Calculated properties

Compound; Symmetry; System; experiment; Method; Remark; Result
Ca2Pt6B; Fm-3m; -; -; DFT (r2SCAN); -; atomic volume 16 Å³/atom
Ca2IrSn2; C2/m; -; -; DFT (r2SCAN); -; formation enthalpy -0.7 eV atom⁻¹
CsGeS5Ta; P-1; -; -; hybrid DFT (HSE06); -; calculated E_g (direct) 1.84 eV
LaCu5Si3; Cmcm; -; -; DFT (r2SCAN); -; "G 58 GPa; E-modulus 150 GPa"
half-Heusler NiPbZr; -; -; -; r2SCAN+rVV10; -; bulk modulus K 127 GPa
TiW17Se36; P-6m2; -; -; r2SCAN+rVV10; -; formation enthalpy -0.6 eV atom⁻¹
Nd5Ir3; P4/ncc; -; formation enthalpy = -478 kJ/mol, or -0.619 eV per atom (give or take 0.028, by direct synthesis calorimetry); revTPSS; -; formation enthalpy -0.5 eV atom⁻¹
CaO6RaTi2; P4/mmm; -; -; hybrid DFT (HSE06); -; formation enthalpy -3.1 eV atom⁻¹
Li9V5Si2O16; P-1; neutral O vacancy, O-rich; -; r2SCAN+U; -; E_form 5.7 eV
AgErGe; P-62m; -; -; DFT (r2SCAN); 4f moments left out; total magnetic moment per atom 0.0 μB/atom
Ba3Nb4O12; P4/mmm; -; -; hybrid DFT (HSE06); -; total magnetic moment per atom 0.0 μB/atom
FeSbTe; P2_1/c; -; -; hybrid DFT (HSE06); -; calculated band-gap energy 0.7 eV
As32Be7Cd8Si16Zn; I-4; (1 0 3) face; -; DFT (r2SCAN); may be polar; surface formation energy 0.8 J m⁻²
Ca2InN; Cmcm; -; -; r2SCAN+rVV10; -; "elongation of the crystal's equilibrium form 1.03; ECS flatness 1.007; surface area fraction of the dominant form on the equilibrium crystal shape 49 %; ⟨γ⟩_Wulff 0.84 J m⁻²; E_form (5 nm NP) -0.714 eV atom⁻¹; equilibrium morphology sphericity 0.89"
TaPd; P4/nmm; (001) surface; -; DFT (r2SCAN); -; vacuum work function 4.9 eV
CdAlSbSe; R3m; neutral Se vacancy, Se-rich; -; r2SCANh; -; E_form 3.5 eV
H2Mg4NiO6; P-3m1; -; -; r2SCAN+U+rVV10; -; bulk modulus K 105 GPa
Al3N4Sc; Cm; copper interstitial; -; r2SCAN, against HSE06's band edges; -; "donor level below the CBM 1.13 eV; ionization energy of the deepest defect level, measured from the nearer band edge 1.13 eV"
AsSb4Te7; P-3m1; -; -; r2SCAN+D4; -; atomic volume 32 Å³/atom
MgO3Se; Pnma; (0 0 1) face; -; DFT (r2SCAN); -; VBM depth below vacuum 6.7 eV
α-BiNbO4; -; -; volume = 13.83 Å³/atom (diffraction); r2SCAN+rVV10; -; atomic volume 14 Å³/atom
Bi2MnZr4; I4/mcm; -; -; DFT (r2SCAN); -; "G 48 GPa; E-modulus 118 GPa"
CuAu-ordered AlAs2In; P-4m2; -; -; r2SCAN+rVV10; -; "G 35 GPa; E-modulus 91 GPa"
ScV3O9; C2/c; -; -; r2SCAN+U; -; atomic volume 16 Å³/atom